Compound & Space group & System & Method & Remark & Result & experimental value \\
\hline
LiCuS & F-43m & at 8 GPa & PET-OMAD-S (machine-learned potential) & - & volume 13 Å³ per atom & - \\
Zn$_{8}$S$_{5}$Se$_{3}$ & P3m1 & +2% uniaxial strain along [1-100], other dimensions held & HSE06@PBE & - & calculated lowest direct bandgap 2.391 eV & - \\
rock-salt barium oxide & Fm-3m & - & rSCAN & - & B$_{0}$ 76 GPa & bulk modulus 75.4 GPa \\
Tl$_{2}$NiZrTe$_{4}$ & I-42m & - & DFT-LDA & - & total magnetic moment per atom 0.1 μB/atom & - \\
Zr$_{6}$TiN$_{7}$ & R-3m & - & PET-OMat-S (machine-learned potential) & - & volume 12 Å³ per atom & - \\
SbFeCTe & Pmn2$_{1}$ & - & revPBE & doubtful: it includes the strain energy of another functional's geometry & formation energy from the elements 0.9 eV per atom & - \\
beta-gallium nitride & - & +1.5% biaxial strain in the (001) plane & PBE+D3(BJ) & - & average ε$_{∞}$ 6.230; static refractive index n(0) averaged over directions 2.496 & unstrained GaN (zinc blende, F-43m): electronic permittivity 5.35 (single crystal, 300 K); unstrained GaN (zincblende, F-43m): refractive index 2.5 (at 413 nm) \\
Nb$_{2}$Re$_{2}$Se$_{7}$Te & Pm & +3% biaxial strain in the (001) plane & optB88-vdW & - & DOS within ~0.4 eV of E$_{F}$ 0.600 states/eV per atom & - \\
stannite copper manganese tin sulfide & I-42m & +1.5% biaxial strain in the (100) plane, other dimensions held & WC & - & total magnetic moment per atom 0.6 μB/atom & unstrained Cu2MnSnS4 (I-42m): saturation moment per atom 0.5875 μB (in a saturating field, 1.4 K, vibrating-sample magnetometry) \\
BeMnSbCl & Cm & - & DFT-LDA & - & total magnetic moment per atom 0.0 μB/atom & - \\
Pb4GeSn3 & P2 & - & revTPSS & - & calculated VBM–CBM gap 0.0 eV & - \\
Ge$_{2}$Si$_{3}$ & Cm & - & DFT (PBEsol) & - & volume 21 Å³ per atom & - \\
Cd$_{3}$S$_{2}$Te & P3m1 & -2% biaxial strain in the (0001) plane & Stillinger-Weber (force field) & - & E$_{strain}$ 7.900 meV per atom; average in-plane normal stress (+ tensile, − compressive) -2.405 GPa & - \\
Pb$_{3}$ZrHf$_{2}$O$_{9}$ & Cm & - & DFT (PBEsol) & - & softest optical mode frequency at q = 0 (negative if unstable) 33.39 1/cm & - \\
germanium diselenide (GeSe$_{2}$) & - & two-dimensional (2D) nanosheet, +0.8% biaxial strain in its plane & DFT (PBE) & doubtful & DOS within ~0.2 eV of E$_{F}$ 0.266 states/eV per atom & - \\
MgZr$_{3}$ & Pm-3m & - & CHGNet 0.3.0 (machine-learned potential) & - & B$_{0}$ 76 GPa & - \\